Formula, Space group, Case, Theory, Computed band gap [eV], lab value
InGaAl2O6, R3, -, PBE0@PBE, 5.5, -
cubic SrTiO3, -, "(001)-plane biaxial strain: +2.4%, cell clamped out of plane", PBE, 1.7, "unstrained SrTiO3 (Pm-3m): band gap 3.2 eV (powder, photoelectrochemical photocurrent spectrum)"